Simulation summary

## monoclinic AgSbTe<sub>3</sub> (space group C2, No. 5)
r2SCAN+rVV10 results
crystal density: 6.70 g/cc
energy above the convex hull of competing phases: 13 meV per atom
E<sub>coh</sub> per atom: 2.77 eV/atom

## triclinic BaSnMoO<sub>6</sub> (space group P-1, No. 2)
r²SCAN results
computed smallest direct band-gap energy E<sub>g</sub>,dir: 3.02 eV

## GdBi3O6 (space group Pa-3)
r2SCAN+rVV10 results
average volume per atom: 17 Å³/atom

## tetragonal Fe<sub>4</sub>CoNiPd<sub>2</sub>Al<sub>8</sub> (space group I4/mmm, No. 139)
r2SCAN+rVV10 results
average volume per atom: 13 Å³/atom

## monoclinic Sc<sub>4</sub>BN<sub>5</sub> (space group Cc, No. 9)
r²SCAN results
computed energy band gap: 0.4 eV

## triclinic W<sub>2</sub>S<sub>5</sub> (space group P1, No. 1)
r2SCAN+rVV10 results
crystal density: 6.29 g/cc
energy above the convex hull of competing phases: 9 meV per atom
E<sub>coh</sub> per atom: 5.37 eV/atom

## monoclinic Zn<sub>2</sub>SnSiN<sub>4</sub> (space group Pc, No. 7)
r2SCAN+rVV10 results
magnetization M: 0.0 μB per atom

## tetragonal Sc<sub>2</sub>Re (space group I4/mmm, No. 139)
r²SCAN results
formation enthalpy: 0.0 eV/atom

## cubic Nb<sub>3</sub>MoMn<sub>8</sub>Sn<sub>4</sub> (space group Pm-3m, No. 221), (100)-oriented surface
r²SCAN results
surface formation energy: 1.4 J m⁻²

## monoclinic Zn<sub>2</sub>PdIrS<sub>5</sub> (space group C2, No. 5)
r2SCAN+rVV10 results
remark: the magnetic order is undecided
magnetization M: 0.0 μB per atom

## cubic Co<sub>7</sub>Ge (space group Im-3m, No. 229)
r²SCAN results
K<sub>0</sub>: 193 GPa

## monoclinic CaYTi<sub>2</sub>O<sub>6</sub> (space group P2<sub>1</sub>, No. 4)
r2SCAN+U results
maximum local moment m<sub>max</sub>: 0.62 Bohr magnetons
μ_0M_s: 0.10 T
energy gain of the FM state over the most stable alternative spin configuration: 2 meV per magnetic atom

## orthorhombic calcium metagermanate perovskite
r²SCAN results
K<sub>0</sub>: 199 GPa
experiment: bulk modulus = 198 GPa (orthorhombic GdFeO3-type perovskite, ceramic, ultrasonic measurement)

## tetragonal Al<sub>4</sub>Ge<sub>3</sub> (space group P-4m2, No. 115)
r²SCAN results
average volume per atom: 19 Å³/atom

## tetragonal Ca<sub>4</sub>MgNiSi<sub>2</sub> (space group I4/mcm, No. 140)
r²SCAN results
formation enthalpy: -0.3 eV/atom

## rhombohedral BiSi<sub>2</sub>O<sub>4</sub> (space group R-3m, No. 166)
r2SCAN+rVV10 results
average volume per atom: 21 Å³/atom